Calculated properties

TiO₂-II (Pbcn)
functional: DFT-LDA
lattice constant a: 4.505 Å
lattice constant b: 5.445 Å
lattice constant c: 4.854 Å
density: 4.455 g/cm³
mean distance to the nearest neighbour: 1.863 Å
shortest distance between two atoms: 1.863 Å
measured: a = 4.531, b = 5.501, c = 4.906 Å (powder, on the paper's own axes), density = 4350 kg/m³, or 4.35 g/cm³ (α-PbO2 type, orthorhombic, theoretical (X-ray) density)

orthorhombic Li₂VAlO₄ (Pmmn), (100) slab, t_film = 10.1 Å
functional: DFT (PBEsol)
electron affinity: 2.4 eV

rhombohedral Al₅P₃As₂ (R3m), (112̄0) slab, t_film = 5.9 Å
functional: HSE06 hybrid DFT
remark: doubtful: the step to a band edge, which was taken from another method's bands, may not hold here
calculated smallest direct gap: 0.991 eV

cubic Hg₄SeS₃ (P4̄3m)
functional: AM05
energy of mixing from HgSe and HgS in the F-43m structure: 4.748 meV/atom

Sn2GeSi (R3m)
functional: PET-OMat-S (machine-learned potential)
elastic constant C44: 27.75 GPa
Poisson's ratio (Hill average): 0.234
Vickers hardness (empirical estimate): 4.681 GPa
longitudinal speed of sound in a polycrystal: 4.298 km/s
transverse speed of sound in a polycrystal: 2.531 km/s
elastic Debye temperature: 271.8 K

Fe₃NiS₄, 2D sheet
functional: r2SCAN meta-GGA
remark: doubtful
work function: 4.7 eV

trigonal Ga₂AlP₂As (P3m1), (112̄0) slab, t_film = 9.8 Å
functional: RPBE
ionization energy: 5.2 eV

monoclinic GaTaTe₄ (P2/m)
functional: PBE+D3(BJ)
formation energy: -0.2 eV/atom